First-principles data

Formula	Space group	System	Method	Remark	Result	measured
Al1 In1 P1 Sb1	P3m1, #156	at the lattice parameters of InGaPSb	PBEsol	doubtful: the gap is so narrow that the bands may be crossed or inverted	theoretical E_gap 0.07 eV	-
Ir1 O6 Rb1 Sb1	P312, #149	strained +1.8% in shear between [11-20] and [0001]	N12	-	net magnetic moment μ 0.30 Bohr magnetons per atom	-
delafossite ScCuO2	R-3m	+3% biaxial strain in the (11-20) plane	HSE06	-	ε_⊥ (normal to the (11-20) plane) -1.940 %	-
Cd1 O5 Zn4	I4/mmm, #139	-1% isotropic strain within the (001) plane	HSE06	-	theoretical E_g^dir 3.224 eV	-
Na3 Nb1 Se2 Te2	Fmm2, #42	-	r2SCAN+rVV10+SOC	-	electron effective mass 1.00 m_0	-
Se6 Ta1 Ti2	C2/m, #12	-2.4% isotropic strain within the (001) plane	r2SCAN+D3(BJ)	-	atomic volume 22.0 Å^3/atom	-
Mo1 Re1 S4	-	free-standing 2D crystal	LDA	-	workfunction 4.71 eV	-
B2 Co1 Mn1	Pmc21, #26	at a pressure of 6 GPa	LDA	-	net magnetic moment μ 0.17 Bohr magnetons per atom	Co0.5Mn0.5B (alloy, Pnma) at ambient pressure: saturation moment per atom = 0.4245 μB (VSM)